First-principles data

With PBE, we obtain for NiPt5GeSi5 (space group #6) a ρ of 11.80 g cm⁻³, an average nearest-neighbor distance of 2.441 Å, a cell parameter a of 6.023 Å, a lattice constant b of 3.463 Å, a c-axis length of 8.421 Å and an interaxial angle β in the conventional cell of 91.79 deg.

Calculations on a N substitutional on C (N_{C}) (next to 6 Zr) in ordered Hf0.6Zr0.4C (space group #166) (20% N) with PBE yield a DOS within ~0.4 eV of EF of 0.162 states/eV per atom.

Calculations on a two-dimensional crystal of Si4H (with F for the outermost H) with HSE06@PBE yield an electron affinity (EA) of 5.45 eV.

With PBEsol, we obtain for ordered In0.5Ga0.5Te(11-20) surface (space group #166) (4.2 Å film) a surface energy per unit area of 0.21 J/m².

Calculations on a neutral vacant Rb site (Va_{Rb}) in cubic perovskite RbMgF3 (40-atom cell, from the pure elements) with r²SCAN+rVV10 yield a formation energy of 7.58 eV.

With PBEsol, we obtain for InGaBAs3 (space group #156) a DOS within ~0.4 eV of EF of 0.089 states/eV per atom.

Calculations on Sn (space group #194) with PBE (remark: doubtful) yield a DOS within ~0.2 eV of EF of 0.055 states/eV per atom.

Calculations on a neutral vacant C site (Va_{C}) in Ti2CN (space group #166) (32-atom cell) with LDA yield an average nearest-neighbor outward relaxation at the defect site of 0.069 Å and a maximum host-atom displacement of 0.080 Å.

Calculations on Ga6PAs5(010) surface (space group #8) (12.1 Å film) with PBE+D3(BJ) yield an electron affinity (EA) of 3.94 eV.

Calculations on KSnAs (space group P63mc) with PBEsol yield an average volume per atom of 30.8 Å3/atom. Experiment gives KSnAs (P63mc) a volume of 31.21 Å³/atom (diffraction).

With SevenNet-0 (machine-learned potential), we obtain for GaAlAsSb (space group R3m) a lowest zone-center optical phonon frequency (negative if imaginary) of 60.42 cm^-1.

Calculations on a neutral Se-on-S antisite (Se_{S}) in SnSSe (space group #164) (24-atom cell, from the pure elements) with r²SCAN+D3(BJ) yield a formation energy of 0.20 eV.

Calculations on Ru2Al3 (space group #139) with LAK yield a DOS within ~0.4 eV of EF of 0.259 states/eV per atom.

With PBE0@PBE, we obtain for a sheet of SnGeS4 (space group P2/m) (3 layers) a calculated electronic band gap of 2.31 eV.

With PBEsol, we obtain for Hf8BN3O4 (space group #166) an E_f of -2.09 eV atom⁻¹.

Calculations on HfMoP2 (space group #44) with PET-MAD-S 1.6 (machine-learned potential) yield an E_f of -1.01 eV atom⁻¹.